{"compound": "Zr2Nb2AlGa", "space_group": "Cmcm", "method": "HSE", "mean atomic volume [Å^3/atom]": 19.0}
{"compound": "magnesium telluride (MgTe)", "space_group": "P42/mnm", "system": "external pressure of 2 GPa", "method": "B1WC", "mean atomic volume [Å^3/atom]": 32.6, "lab value": "MgTe (P63mc) at ambient pressure: volume = 33.00 Å³/atom (diffraction)"}
{"compound": "PtZnAg2", "space_group": "P4mm", "method": "r²SCAN", "mean atomic volume [Å^3/atom]": 15.8}
{"compound": "ScIn2N3", "space_group": "Immm", "method": "LAK", "mean atomic volume [Å^3/atom]": 12.6}
{"compound": "MgBeSnPbP2As2", "space_group": "P1", "method": "SG4", "mean atomic volume [Å^3/atom]": 23.6}
{"compound": "Sn7Si", "space_group": "R3m", "method": "GFN1-xTB (tight binding)", "mean atomic volume [Å^3/atom]": 32.5}
{"compound": "Li2IrIn", "space_group": "F-43m", "method": "SevenNet-l3i5 (machine-learned potential)", "mean atomic volume [Å^3/atom]": 15.8, "lab value": "Li2IrIn (Fm-3m): volume = 17.01 Å³/atom (diffraction)"}
{"compound": "Y2NiZnSi2", "space_group": "Pmm2", "system": "external pressure of 10 GPa", "method": "GGA-PBEsol", "remark": "doubtful: it relaxed to a cell whose proportions differ from the given one's by over 8%", "mean atomic volume [Å^3/atom]": 16.4}
{"compound": "LiNi", "space_group": "R-3m", "method": "optB86b-vdW", "mean atomic volume [Å^3/atom]": 12.7}
{"compound": "gallium phosphide (GaP)", "space_group": "P63/mmc", "system": "external pressure of 2 GPa", "method": "GGA-PBEsol", "mean atomic volume [Å^3/atom]": 16.3, "lab value": "GaP (F-43m) at ambient pressure: volume = 20.24 Å³/atom (diffraction)"}
{"compound": "In2BiSb", "space_group": "P-4m2", "method": "LDA", "mean atomic volume [Å^3/atom]": 35.3}
{"compound": "HfSc3Ga4Sb4", "space_group": "I4mm", "method": "PET-MAD-S 1.6 (machine-learned potential)", "mean atomic volume [Å^3/atom]": 22.2}